Compound; Space group; Case; Theory; Theoretical smallest direct gap [eV]; expt.
calcium difluoride (CaF2); P4_2/mnm, no. 136; -; HSE06; 9.029; CaF2 (Fm-3m): smallest direct gap 12.1 eV (far-UV reflectance)
LiYSeTe; P3m1, no. 156; -; HSE06; 3.386; -
Ba4SeTe3; Cmmm, no. 65; -; SCAN; 1.942; -
LaTaN2O; Ima2, no. 46; -; HSE06; 2.269; LaTaN2O (alloy, Imma): band gap 2.0 eV (optical measurement)
FrCs3I4; Cmmm, no. 65; lattice parameters set to FrCs3Br4 values; HSEsol; 4.910; -
BaAuSi2P3; P2_1/m, no. 11; -; HSEsol; 1.950; -
Ti2N2S; I4/mmm, no. 139; lattice parameters set to Hf2N2S values; HSE06; 0.990; -
hafnium nitride iodide (HfNI); P4/nmm, no. 129; lattice parameters set to ThNI values; r2SCAN+rVV10; 1.368; -
Al4GaP3Se3; Pmm2, no. 25; -; HSE06; 1.936; -
zinc-blende BeSe; F-43m; -; DD-r2SCANH; 6.087; smallest direct gap 5.5 eV (zincblende, direct gap at zone centre)
YSc2AlN4; R-3m, no. 166; under an applied pressure of 9 GPa; HLE17; 1.706; -
strontium hexafluoroplumbate(IV) (SrPbF6); R-3, no. 148; [1-100]–[11-20] shear strain: +4.5%; HSE06; 6.070; -